Computed values

At the HSE06 hybrid DFT level, ordered Ba0.25Ca0.75Ge2 (space group R32) (-3% uniaxial strain along [0001]) shows a calculated band-gap energy of 0.00 eV.
At the HSE06 hybrid DFT level, BiBr3 (space group C2/m) (-0.5% biaxial strain in the (001) plane) shows a calculated band-gap energy of 3.49 eV.
According to HISS, KPd2P2 (space group I4/mmm) has a calculated band-gap energy of 0.00 eV.
Measurements on ZrSiO4 (phase not stated) find a band gap of 6.5 eV (approximate). According to HSE06 hybrid DFT, reidite (ZrSiO4) has a calculated band-gap energy of 6.04 eV.
According to HSE06 hybrid DFT, Pb5S2Se2Te (space group R3m) has a calculated band-gap energy of 0.85 eV.
When unstrained CoFe (phase not stated) is measured, the band gap is 0 eV (metallic, no gap). At the r2SCAN+rVV10 level, B2 CoFe (space group Pm-3m) (+2.4% biaxial strain in the (110) plane) shows a calculated band-gap energy of 0.00 eV.
According to HSE06 hybrid DFT, Ga2Al3P4As (space group Imm2) (+1.2% biaxial strain in the (010) plane) has a calculated band-gap energy of 2.12 eV.
According to HSE06 hybrid DFT, ScKF4 (space group P4/mmm) has a calculated band-gap energy of 7.55 eV.
At the r2SCAN meta-GGA level, CoNiZnGe (space group I-4m2) shows a calculated band-gap energy of 0.00 eV.
As measured, unstrained LaGaO3 (Pnma) has a band gap of 4.4 eV. At the HSE06 hybrid DFT level, rhombohedral LaGaO3 (space group R-3c) (+3.6% biaxial strain in the (0001) plane, other dimensions held) shows a calculated band-gap energy of 4.55 eV.
At the HSE06 hybrid DFT level, ordered Mg0.5Hg0.5Te (space group R3m) (on the lattice of MgCdTe2) shows a calculated band-gap energy of 1.00 eV.
According to r2SCAN meta-GGA, LaHgPO (space group P4/nmm) has a calculated band-gap energy of 0.51 eV.
According to DFT (PBEsol), Si2CGe (space group Fmm2) has a calculated band-gap energy of 0.00 eV.
At the DD-PBE0+SOC level, CaCd2Ga2N4 (space group Cm) shows a calculated band-gap energy of 1.01 eV.
At the HSE06 hybrid DFT level, Li3Hf2ZrSe6 (space group P-31m) shows a calculated band-gap energy of 0.00 eV.
According to HISS+SOC, Mg4RhAg (space group P4/mmm) (at 3 GPa) has a calculated band-gap energy of 0.00 eV.